Calculated properties

* Mg2HfZrPt4 [P4/mmm]: DFT (PBEsol) lowest zone-centre optic mode frequency (negative when imaginary) 47.49 1/cm
* LaInF6 [Fm-3m]: WC lowest zone-centre optic mode frequency (negative when imaginary) 25.50 1/cm
* Ti3Mo2Ni [P4/mmm]: DFT (PBEsol) lowest zone-centre optic mode frequency (negative when imaginary) 79.36 1/cm
* α-lithium iodate: PET-OMAD-S+D3(BJ) (machine-learned potential) lowest zone-centre optic mode frequency (negative when imaginary) 144.4 1/cm, average lattice thermal conductivity at 300 K 3.542 W/(m K), phonon thermal conductivity perpendicular to the c-axis at 300 K 3.167 W/(m K), κ_L,c(300 K) 4.293 W/(m K), average κ_L at 300 K (isotopically pure) 3.548 W/(m K); vs measured: thermal conductivity 0.65 W/(m K) (along c, 298 K), thermal conductivity 1.27 W/(m K) (α, single crystal, in the basal plane), thermal conductivity 0.65 W/(m K) (along c, 300 K)